Simulation summary

1. Bi7 Cs3 Se12 (space group Cm): r2SCAN+rVV10 net magnetic moment 0.00 μB/atom
2. Fe2 Pd5 (space group C2/c): DFT-r2SCAN density 10.61 g/cm³, energy above competing phases 32 meV/atom, cohesive energy 4.39 eV/atom, states at Fermi level 0.62 per eV per atom
3. Ca1 Ge1 Se2 (10-17) surface (space group R-3m): r2SCAN+rVV10 surface energy 0.40 J/m2
4. K1 Nb3 O8 (space group P21/c): r2SCAN, at 300 K with vibrations volume at 300 K with vibrations by r2SCAN 13.43 Å³ per atom; vs experiment: K1 Nb3 O8 (Cmcm): volume 14.91 Å³/atom (diffraction)
5. Co2 La4 Mg3 (space group P2/m): DFT-r2SCAN formation energy -0.05 eV/atom
6. Al1 Er1 Fe2 (10-10) surface (space group P63/mmc): DFT-r2SCAN surface energy 1.67 J/m2
7. Cd2 Ge1 P4 Si1 (space group I-4): DFT-r2SCAN lattice thermal conductivity along a at 300 K by the Boltzmann equation in r2SCAN 13.32 W/(m K), lattice thermal conductivity along b at 300 K by the Boltzmann equation in r2SCAN 13.32 W/(m K), lattice thermal conductivity along c at 300 K by the Boltzmann equation in r2SCAN 12.36 W/(m K), free path beyond which half of the heat is carried at 300 K by the Boltzmann equation in r2SCAN 501.6 nm, mean lattice thermal conductivity with one isotope of each element at 300 K by the Boltzmann equation in r2SCAN 13.31 W/(m K), share of the heat-carrying phonons' scattering that is by four-phonon collisions at 300 K by the Boltzmann equation in r2SCAN 10.0 %
8. Ca4 Hf1 N4 (space group P-1): TASK computed excess of the least direct gap over the band gap in TASK 0.07 eV
9. Al2 S5 Zn2 (space group C2): DD-r2SCANH with spin-orbit coupling excess of the least direct gap over the band gap by DD-r2SCANH 0.10 eV
10. Be1 Cu2 Ge1 Te4 (101) surface (space group I-4): DFT-r2SCAN surface energy 0.44 J/m2
11. Ga5 La3 O12 (space group Ia-3d): r2SCANh electronic permittivity 3.81, lowest optical vibration at Γ 84 cm⁻¹, highest vibration at Γ, with the longitudinal shift 713 cm⁻¹
12. PbAuO2 (space group P-1): DFT-HSE06 computed band gap 1.22 eV